Computed values

zirconium titanate (Pmma), -4.5% biaxial strain in the (001) plane, other dimensions held / DFT-r2SCAN / lowest optical phonon at the zone centre (negative if imaginary): -178.5 cm⁻¹ / mean electronic relative permittivity: 4.942 / long-wavelength refractive index (mean over directions): 2.223; vs observed: ZrTiO4 (Pbcn): refractive index = 2.2 (film, at 500 nm)
SnHfO4 (Cmmm), +3% biaxial strain in the (001) plane, other dimensions held / DFT (LDA) / static permittivity: 20.0
MnP-type nickel monosilicide / PET-OMat-S (machine-learned potential) (remark: without LO-TO splitting) / top optical phonon: 410 cm-1; vs observed: NiSi (Pnma): highest zone-centre phonon = 398 cm⁻¹ (film, Raman scattering at room temperature)
PtSe (P42/mmc) / DFT-PBEsol / density of states within about 0.2 eV of the Fermi level: 0.137 states/eV per atom